Ta, thin film exposing the (001) face, thickness ≈ 10 Å, W substituted for the outermost Ta
functional: DFT (PBE)
DOS within ~0.2 eV of EF: 1.451 states/eV per atom

rhombohedral Al4Ag (R-3m)
functional: vdW-DF2
DOS within ~0.2 eV of EF: 0.312 states/eV per atom

L10 NiCo (P4/mmm)
functional: DFT (PBEsol)
DOS within ~0.2 eV of EF: 1.086 states/eV per atom
Fermi velocity averaged over the Fermi surface: 3.414 10⁵ m/s
degree of spin polarisation around EF: -73.92 %
largest local magnetic moment (spin contribution): 1.765 Bohr magnetons
measured: NiCo (alloy, Fm-3m): ordered moment = 1.8 μB (for Co, neutron diffuse scattering)

TiMo (Cmme), (010) surface, 6.8 Å film
functional: DFT-LDA
DOS within ~0.2 eV of EF: 1.435 states/eV per atom

(110) orthorhombic NiPd2Co surface (Pmmm), d_slab = 4.3 Å
functional: DFT-LDA
DOS within ~0.2 eV of EF: 1.455 states/eV per atom
degree of spin polarisation around EF: -75.93 %
largest local magnetic moment (spin contribution): 1.922 Bohr magnetons

TaVWSi6 (I4mm), (110) surface, 4.5 Å film
functional: BLYP
DOS within ~0.2 eV of EF: 0.650 states/eV per atom

FeCo, (110) film, about 8 Å thick, with Mo for the outermost Co
functional: DFT (PBE)
DOS within ~0.2 eV of EF: 1.244 states/eV per atom
degree of spin polarisation around EF: -25.90 %
largest local magnetic moment (spin contribution): 2.435 Bohr magnetons

SnAl2 (P6222)
functional: PBE+D3(BJ)
DOS within ~0.2 eV of EF: 0.463 states/eV per atom

Pd2GeSi (Pmn21), (100) surface, 5.2 Å film
functional: DFT (PBEsol)
DOS within ~0.2 eV of EF: 0.394 states/eV per atom

AuCuSnBi (P3m1)
functional: r2SCAN meta-GGA
DOS within ~0.2 eV of EF: 0.420 states/eV per atom

monoclinic SnNbS4 (P2/m), atomically thin sheet, 4-layer stack
functional: DFT (PBE)
DOS within ~0.2 eV of EF: 0.426 states/eV per atom

(100) tetragonal Al6VY surface (I4mm), d_slab = 8.0 Å
functional: DFT-LDA
DOS within ~0.2 eV of EF: 0.585 states/eV per atom

(110) Al surface, d_slab = 8.5 Å
functional: r2SCAN meta-GGA
DOS within ~0.2 eV of EF: 0.524 states/eV per atom

CuTh2, thin film exposing the (101) face, thickness ≈ 9 Å, Ag substituted for the outermost Cu
functional: DFT-LDA
DOS within ~0.2 eV of EF: 1.345 states/eV per atom

CoPdAs (Pnma), (010) surface, 5.5 Å film
functional: DFT (PBEsol)
DOS within ~0.2 eV of EF: 0.777 states/eV per atom

(100) monoclinic Ag5Li2 surface (C2/m), d_slab = 4.9 Å
functional: DFT (PBEsol)
DOS within ~0.2 eV of EF: 0.228 states/eV per atom

NiPtGeSi (Pmn21), (100) surface, 5.3 Å film
functional: DFT (PBEsol)
DOS within ~0.2 eV of EF: 0.506 states/eV per atom

α-AuSe, atomically thin sheet, 1-layer-thick film
functional: PBE+D3
DOS within ~0.2 eV of EF: 0.172 states/eV per atom

trigonal CoTe2 (P-3m1), atomically thin sheet, 4-layer stack
functional: rev-vdW-DF2
DOS within ~0.2 eV of EF: 0.551 states/eV per atom

SrSnP (P4/nmm), (100) surface, 6.5 Å film
functional: DFT (PBEsol)
DOS within ~0.2 eV of EF: 0.249 states/eV per atom

(100) tetragonal NiLaBN surface (P4/nmm), d_slab = 5.6 Å
functional: DFT (PBE)
DOS within ~0.2 eV of EF: 0.530 states/eV per atom

(11-20) trigonal SnTiSe surface (P3m1), d_slab = 5.0 Å
functional: DFT-LDA
DOS within ~0.2 eV of EF: 1.030 states/eV per atom

alpha-Hf
functional: r2SCAN meta-GGA
DOS within ~0.2 eV of EF: 0.664 states/eV per atom
Fermi velocity averaged over the Fermi surface: 4.612 10⁵ m/s

InGaNSb (P3m1), (11-20) surface, 5.8 Å film
functional: DFT (PBEsol)
remark: doubtful
DOS within ~0.2 eV of EF: 0.077 states/eV per atom